formula, space group, system, measured, theory, remark, result
CsTlBa₂V₂O₈, No. 143, -, -, HSE, -, computed bandgap 4.74 eV
CsGaTe₂, No. 140, -, -, r2SCAN+rVV10, -, modulus of elasticity in shear 12 GPa; Young's modulus 31 GPa
RuAs₄, No. 2, -, -, r²SCAN, -, volume 19.1 Å^3/atom
K₂PdP₂, No. 63, start: r²SCAN, -, GW (G0W0 from r2SCAN), -, computed bandgap 1.66 eV
Li3TaO4, P2/c, -, "Li3TaO4 (alloy, Fm-3m): smallest direct gap 4.95 eV (diffuse reflectance)", HSE, -, computed smallest direct gap 6.32 eV
ZrGe₃, No. 63, -, -, linear response in r2SCAN, -, electron-phonon coupling constant λ 0.42
barium nickel trioxide, No. 185, temperature: 300, -, Boltzmann equation in the hybrid HSE06, -, mean fractional phonon linewidth ⟨Γ/ω⟩ at T = 300 K from HSE06 1.4 %; coherence (tunnelling) conductivity normalised to total κL at 300 K (HSE06 + BTE) 6.45 %
Sr2B6O11, P-1, -, -, r2SCAN+rVV10, -, enthalpy of formation -2.77 eV/atom
RhSn, P-62m, (0001) surface, -, GGA-PBEsol, -, surface energy σ 1.41 J/m^2
half-Heusler ScNiSb, -, "temperature: 300, bands: hse06, carriers: holes, doping: 19", -, perturbation theory (r2SCAN), -, ε∞ (AMSET input) 16.6
Pd2PtAl6, P4/mmm, -, -, r²SCAN, -, magnetic moment 0.00 μB per atom
pyrite-type zinc diselenide, No. 205, "temperature: 600, bands: hse06, carriers: electrons, doping: 19", -, r2SCAN's bands fitted to HSE06's (with spin-orbit coupling), -, Eg of the adopted band structure in HSE06 with spin-orbit interaction 1.65 eV
V2CrMnSi, R3m, -, -, r²SCAN, -, volume 12.6 Å^3/atom
TiNb₂B₄, No. 71, -, -, r²SCAN, -, magnetic moment 0.00 μB per atom
Ni6SiO8, Fm-3m, -, -, r2SCAN+U, -, modulus of elasticity in shear 106 GPa; Young's modulus 269 GPa
CsB₂AsO₆, No. 33, -, -, r²SCAN, -, density 3.80 g/cm³; cohesive energy (E_coh) 5.39 eV/atom
α-MnTe, P63/mmc, (11-22) surface, -, r2SCAN+rVV10, may be polar, surface energy σ 0.89 J/m^2
(1 1 0) Y₂Au₆In surface, No. 139, -, -, r²SCAN, -, surface energy σ 0.76 J/m^2
ordered TlI₀.₅Cl₀.₅, No. 119, -, -, r2SCAN+rVV10, -, enthalpy of formation -0.94 eV/atom
Ba2Ti2O5, P4/mmm, -, -, r²SCAN, -, modulus of elasticity in shear 84 GPa; Young's modulus 208 GPa
K₄Ga₄Sn₁₂Ge₇, No. 218, -, -, r²SCAN, -, enthalpy of formation -0.18 eV/atom
Ag₂PdO₃, No. 8, -, -, HSE, -, computed smallest direct gap 1.60 eV
CsYNi₄Hf₄Te₁₀, No. 8, -, -, HSE, -, computed bandgap 0.91 eV
Ba2Sr2AsPH2, P21, (11-1) surface, -, r2SCAN+rVV10, -, surface energy σ 0.65 J/m^2
KHg₂, No. 74, -, -, r²SCAN, -, "electrical resistivity due to phonon scattering at 300 K in the direction of highest conductivity, calculated with r²SCAN 48.54 micro-ohm cm; resistivity anisotropy ρ_max/ρ_min (r2SCAN) 1.37; phonon-limited resistivity at 77 K from the Ziman formula (r2SCAN) 14.13 micro-ohm cm; phonon-limited (1/ρ)(dρ/dT) at T = 300 K from r2SCAN 0.335 % per K; Drude relaxation time at 300 K (r2SCAN) 4.7 fs; plasma energy ħω_p (r2SCAN) 4.28 eV"
Ag3VS4, P-43m, -, -, r2SCAN+rVV10, -, bulk modulus 27 GPa
(0 1 2) LiHgTiNbO₆ surface, No. 7, -, -, r²SCAN, -, surface energy σ 0.86 J/m^2
Zn4AlSbTe4, R3m, -, -, HSE06+D3, -, magnetic moment 0.00 μB per atom
Mg₁₃GeO₁₂, No. 166, -, -, r²SCAN, -, density 3.73 g/cm³; formation energy with respect to competing phases 34 meV atom⁻¹; cohesive energy (E_coh) 5.05 eV/atom; total density of states (TDOS) at EF 0.02 per eV per atom
DyGa₂Sn₁₄, No. 216, -, -, r²SCAN, -, volume 33.2 Å^3/atom
(1 3 1) Sc₂WC₃ surface, No. 12, -, -, r²SCAN, -, surface energy σ 1.31 J/m^2
(2 1 0) Ca₂GeSe₄ surface, No. 62, -, -, r²SCAN, -, surface energy σ 0.54 J/m^2